Calculated properties

Calculations on GeC7 (P-43m) (+1% biaxial strain in the (001) plane, other dimensions held) with r2SCAN yield an electron band mass of 0.41 m₀.
With PBE, we obtain for GeNi$_6$Pt$_2$Si$_7$ (Pm) (-2% biaxial strain in the (001) plane) a cell volume per atom of 13.0 Å^3/atom.
Calculations on Co$_5$NiPd$_2$ (P3m1) (+3% biaxial strain in the (0001) plane) with LDA yield an average DOS within approximately ±0.2 eV of the Fermi level of 1.076 states/eV per atom, a spin polarisation of the electronic states near the Fermi level of -52.79 %, a maximum spin magnetic moment on a single atom of 1.710 Bohr magnetons, a strain energy per atom of 27.47 meV/atom and a mean in-plane stress σ$_∥$ (positive = tensile) of 12.08 GPa.
Calculations on Li2Pt (P6/mmm) with PBEsol yield a calculated density of 8.762 g/cm3, a unit-cell parameter c of 2.630 angstrom and an average distance from the Pt site to its 14 nearest neighbors of 2.727 angstrom. As measured, it has a = 4.186, c = 2.661 Å (diffraction).
Calculations on Br$_2$CsK (P$\bar{3}$m1) with PBE yield a total (electronic + ionic) dielectric constant of 6.2.
With PBE, we obtain for HfOS$_3$Zr (Amm2) a cell volume per atom of 19.8 Å^3/atom.
Calculations on AuF (Fm$\bar{3}$m) with r2SCAN yield an average DOS within approximately ±0.2 eV of the Fermi level of 0.826 states/eV per atom and a Fermi velocity averaged over the Fermi surface of 2.398 10⁵ m/s.
With MS2, we obtain for CdMg$_3$Te$_6$Zn$_2$ (P3m1) a calculated lowest direct bandgap of 1.351 eV.
Calculations on BiNb2AsS4 (P-3m1) with PET-OMat-S (machine-learned potential) (remark: without LO-TO splitting) yield a highest Γ-point phonon frequency of 414 cm⁻¹.
Calculations on ReTaW$_2$ (F$\bar{4}$3m) with PBE+SOC yield a Fermi velocity averaged over the Fermi surface of 4.522 10⁵ m/s.
With SevenNet-0 (machine-learned potential), we obtain for Li2CS3 (C2/m) a cell volume per atom of 18.6 Å^3/atom.
With r²SCAN+rVV10, we obtain for GaIn$_3$S$_2$Se$_2$ (P3m1) (-2% biaxial strain in the (0001) plane) a cell volume per atom of 26.0 Å^3/atom.
With PBEsol, we obtain for CsInSe (Cmcm) (remark: doubtful: it relaxed to a cell whose proportions differ from the given one's by over 8%) a lowest zone-centre optic mode frequency (negative when imaginary) of -46.96 cm⁻¹.
With LDA, we obtain for Ge$_5$N$_8$Si (Pm) (+1% biaxial strain in the (001) plane) a calculated lowest direct bandgap of 2.543 eV.
With PBEsol, we obtain for CoNiCu (Imm2) a magnetic moment of 0.75 Bohr magnetons per atom.
With MACE-MPA-0 (machine-learned potential), we obtain for Co$_3$Fe$_2$Ni$_3$ (P4mm) an arithmetic mean of the Voigt and Reuss shear moduli of 80.49 GPa, a Young's modulus (Voigt–Reuss–Hill average) of 209.8 GPa, a single-crystal elastic constant C11 of 232.1 GPa, a single-crystal elastic constant C12 of 148.3 GPa, a single-crystal elastic constant C13 of 148.0 GPa and a single-crystal elastic constant C33 of 251.3 GPa.
With HSE06, we obtain for a 2D sheet of MoSe$_4$W (remark: doubtful: the k-points may have missed a band edge, or a crossing of bands) a calculated lowest direct bandgap of 0.369 eV.
Calculations on bismuth iron aluminum oxide (BiFe2AlO6) (R3, no. 146) ((0001)-plane biaxial strain: -1.6%) with SCAN (remark: doubtful) yield an electron band mass of 1.82 m₀.
Calculations on beta-tridymite O$_2$Si (P6$_3$/mmc) (+1.6% uniaxial strain along [0001]) with RPBE yield a cell volume per atom of 17.9 Å^3/atom. In experiments on unstrained O2Si (P63/mmc), the volume is 15.23 Å³/atom (diffraction).
Calculations on NbP$_2$Ta (Pmc2$_1$) with revPBE yield an average DOS within approximately ±0.2 eV of the Fermi level of 0.418 states/eV per atom.
With PBE, we obtain for KNbO$_3$ (R$\bar{3}$) a calculated lowest direct bandgap of 4.069 eV.
With LDA, we obtain for FTi (Fm$\bar{3}$m) (at 10 GPa) a lattice constant a of 4.360 angstrom, a calculated density of 5.359 g/cm3 and a mean nearest-neighbour distance of 2.180 angstrom.
With PBEsol+U, we obtain for O$_6$PbRu$_2$Sr (Fm$\bar{3}$m) (on the lattice of SrCaRu2O6) an average DOS within approximately ±0.2 eV of the Fermi level of 0.507 states/eV per atom, a spin polarisation of the electronic states near the Fermi level of 14.69 % and a maximum spin magnetic moment on a single atom of 1.156 Bohr magnetons.
With PBE+D3(BJ), we obtain for MoSe$_4$Ta (Cm) (-1% biaxial strain in the (100) plane) an average DOS within approximately ±0.2 eV of the Fermi level of 0.543 states/eV per atom, a strain energy per atom of 2.908 meV/atom and a mean in-plane stress σ$_∥$ (positive = tensile) of -2.197 GPa.